Compound, Symmetry, System, Theory, Remark, Result, observed
W2Mo3N5, P-6m2, -, PBEsol+DMFT, -, largest persistent d-electron local moment in the paramagnet 0.133 μ_B; largest instantaneous d-electron local moment 1.719 μ_B; quasiparticle mass enhancement 1.093, -
Ag5Zn4, I4/mmm, -, PET-OMat-S (machine-learned potential), -, second-order elastic constant C44 25.11 GPa; ν_VRH 0.379; longitudinal sound speed in the polycrystalline material 3.473 km s⁻¹; aggregate shear-wave velocity V_S 1.531 km s⁻¹; θ_D from elastic constants 201.9 K, -
La2Ni3MnPb4, P-4m2, -, DFT (PBEsol), not the ground state, DOS near E_F (about ±0.2 eV) 0.691 states/eV per atom; largest local spin magnetic moment μ_spin 3.570 μ_B, -
TaTi2, Cmmm, -, SevenNet-l3i5 (machine-learned potential), doubtful: it relaxed to a cell whose proportions differ from the given one's by over 8%, Voigt–Reuss–Hill shear modulus 6.00 GPa; E_VRH 17.71 GPa; ν_VRH 0.477; longitudinal sound speed in the polycrystalline material 3.953 km s⁻¹; aggregate shear-wave velocity V_S 0.829 km s⁻¹; θ_D from elastic constants 108.5 K, -
NbMn8Ru3, P3m1, -, DFT (PBEsol), -, DOS near E_F (about ±0.4 eV) 1.140 states/eV per atom, -
C6H13ClN2, Cmc21, at 3 GPa, rVV10, -, volume 7.1 Å3/atom, "C6H13ClN2 (Cmc21) at ambient pressure: volume = 8.63 Å³/atom (295 K, diffraction)"
ordered Ta1.5Nb0.5Ru, C2/m, -, DFT (r2SCAN), -, DOS near E_F (about ±0.4 eV) 0.768 states/eV per atom; configurational energy (Amm2 ordering taken as zero) -0.567 meV per atom, -
NiCu3Al3, R3m, -, EAM (force field), doubtful: it relaxed to a cell whose proportions differ from the given one's by over 8%, frequency of the lowest Γ-point optical mode (negative values denote imaginary frequencies) 39.52 cm-1, -
ordered Cu2Zn0.5Cd0.5O4, F-43m, -, optB88-vdW, -, DOS near E_F (about ±0.4 eV) 0.986 states/eV per atom; largest local spin magnetic moment μ_spin 0.002 μ_B, -
HfZrSnO6, I4mm, -, MACE-MPA-0 (machine-learned potential), -, heat of formation -2.89 eV/atom, -
alpha-O, -, "(100) biaxial strain, ε = -1.5%", DFT-LDA, -, largest local spin magnetic moment μ_spin 0.805 μ_B; strain energy E_s 0.263 meV per atom; average of the two in-plane principal stresses (tension taken as positive) -0.196 GPa, -
C6F15P, R-3, at 1.5 GPa, HSE06+D3, -, calculated VBM–CBM gap 6.31 eV, -
Ba3Ca2Nb4O15, P3m1, -, DFT (PBEsol), -, hole effective mass (harmonic mean over directions) 1.642 m₀, -
Fe2In3, P-3m1, -, MACE-MPA-0 (machine-learned potential), -, heat of formation 0.18 eV/atom, -
Sn4SO7, R3, shear strain of +4.5% between the [0001] and [1-100] directions, r2SCANh, -, calculated VBM–CBM gap 1.46 eV, -
Cu2SnTe3, Imm2, "(010) biaxial strain, ε = +0.5%", HISS, -, volume 28.9 Å3/atom, -
SnZn3S2Se2, Cmm2, -, PBEsol+D3(BJ), doubtful: it relaxed to a cell whose proportions differ from the given one's by over 8%, calculated minimum direct energy gap 1.631 eV, -
Na2VS2F, C2/m, -, TM, -, DOS near E_F (about ±0.4 eV) 0.312 states/eV per atom; largest local spin magnetic moment μ_spin 1.601 μ_B, -
MoBr4, C2/m, uniaxial strain ε = +1.6% along [001], HISS, -, magnetization M 0.20 μB/atom, -
Lu3O, P63/mcm, cell parameters taken from Sc3O, SevenNet-0 (machine-learned potential), -, Voigt–Reuss–Hill shear modulus 30.96 GPa; E_VRH 87.55 GPa; second-order elastic constant C11 212.1 GPa; second-order elastic constant C12 103.4 GPa; second-order elastic constant C13 172.4 GPa; second-order elastic constant C33 331.4 GPa, -
MnPt3Ni4, P4/mmm, "(001) biaxial strain, ε = -0.5%", hybrid DFT (HSE06), not the ground state, DOS near E_F (about ±0.2 eV) 0.363 states/eV per atom; spin polarization near the Fermi level -40.02 %; largest local spin magnetic moment μ_spin 3.925 μ_B, -
rhombohedral perovskite LaAlO3, -, shear strain of +2.4% between the [1-100] and [11-20] directions, DFT (r2SCAN), -, calculated VBM–CBM gap 4.15 eV, "unstrained LaAlO3 (perovskite, R-3c): band gap = 5.6 eV"
Cu2CdSiSe2Te2, Fmm2, "under biaxial strain of -2.25% in the (100) plane, other dimensions fixed", r2SCAN50, -, calculated VBM–CBM gap 3.58 eV, -
ordered In0.5Al0.5N, P-3m1, -, DFT (r2SCAN), -, heat of formation -0.58 eV/atom, -
NiRhCu3, Imm2, -, SevenNet-l3i5 (machine-learned potential), -, heat of formation 0.04 eV/atom, -
Zn2PN3, Cmc21, +2% biaxial strain in the (001) plane, hybrid DFT (HSE06), -, maximum first-shell bond length around nitrogen 1.706 Å; strain perpendicular to the (001) plane -1.193 %, -
ordered Zr0.25Ti0.75Si0.75Ge0.25, Pm, -, SG4, -, calculated VBM–CBM gap 0.00 eV, -
CuV2O6, P-1, -, DFT (r2SCAN), -, largest local spin magnetic moment μ_spin 0.633 μ_B, "ordered moment = 0.72 μB (for Cu, assuming one of two possible magnetic structures, extrapolated to 0 K, by neutron diffraction, on a powder)"
Os2PO5, I41/amd, -, SCAN+rVV10, -, volume 11.6 Å3/atom, -
L12 Mn3Ge, -, "(111) biaxial strain, ε = +1.6%", LAK, -, magnetization M 2.54 μB/atom, "unstrained Mn3Ge (D0_22, I4/mmm): saturation moment per atom = 0.23 μB (298 K, composition Mn3.4Ge)"
CoNiGeSi, Pm, "(001) biaxial strain, ε = -0.5%", DFT-LDA, -, DOS near E_F (about ±0.2 eV) 0.353 states/eV per atom, -
Fe6Ga2N, P4/mmm, -, SevenNet-l3i5 (machine-learned potential), -, heat of formation -0.21 eV/atom, -